crystal & system & functional & average volume per atom [Å3/atom] & expt. \\
\hline
rutile-type ruthenium oxide & (110) plane strained biaxially by +1% & r2SCAN+SOC & 10.6 & unstrained RuO2 (P42/mnm): volume = 10.45 Å³/atom (diffraction) \\